DFT results

We ran SCAN0 on CsMg3ZnPAs2 (Pmm2, orthorhombic) (ε_biax = -1.5% in the (010) plane, all other strains zero) and found that its calculated band-gap energy is 2.52 eV.
We ran r2SCAN on CaPtGa6 (P4/mmm, tetragonal) (biaxially strained by -0.5% in the (001) plane) and found that its atomic volume is 18.7 Å³ per atom.
We ran HSE06 on Zr3NbCN3 (Amm2, orthorhombic) and found that its θD^el is 693.8 K.
We ran optB88-vdW on Ti3VB4 (Cm, monoclinic) and found that its DOS near EF (about ±0.2 eV) is 0.499 states/eV per atom.
Experimentally, SnS0.8Se1.2 (alloy, P-3m1) has an optical gap of 1.53 eV (300 K, piezoreflectance). When ordered SnS0.8Se1.2 (C2/m, monoclinic) is calculated with HSE06+D3(BJ), the calculated band-gap energy is 1.56 eV.
We ran r2SCAN on Pb2AuCuS2F2 (P-4m2, tetragonal) and found that its formation energy per atom is -1.09 eV per atom.
When sulfur dioxide (Aea2, orthorhombic) (+1.6% [100] uniaxial strain, lateral dimensions fixed) is calculated with B1WC, the calculated direct gap Eg,dir is 5.018 eV and the median energy of optical excitations is 11.23 eV.
When dhcp aluminum (biaxially strained by +2.25% in the (0001) plane) is calculated with MS2, the DOS near EF (about ±0.2 eV) is 0.392 states/eV per atom, the mean magnitude of the group velocity on the Fermi surface is 13.04 10⁵ m/s, the strain energy is 7.168 meV/atom and the mean in-plane normal stress in the tension-positive convention is 2.893 GPa.
When MnNiF6 (R-3) is calculated with MACE-MPA-0 (machine-learned potential), the single-crystal elastic constant C44 is 57.95 GPa, the νH is 0.055, the speed of sound (longitudinal, polycrystalline) is 4.818 km s⁻¹, the isotropic aggregate VS is 3.307 km s⁻¹ and the θD^el is 465.3 K.
We ran MACE-MPA-0 (machine-learned potential) on NiAgRh3 (Cm, monoclinic) and found that its arithmetic mean of the Voigt and Reuss shear moduli is 74.77 GPa, its aggregate Young's modulus Y (VRH) is 197.8 GPa, its νH is 0.323, its speed of sound (longitudinal, polycrystalline) is 5.085 km s⁻¹, its isotropic aggregate VS is 2.601 km s⁻¹ and its θD^el is 357.6 K.
When Bi2YS4Cl (C2/m, monoclinic) (1.5 GPa) is calculated with M06-HF, the calculated band-gap energy is 6.87 eV.
We ran MS1 on Sr2NiO4 (Fd-3m, cubic) (remark: doubtful: it includes the strain energy of another functional's geometry) and found that its formation energy per atom is -1.65 eV per atom.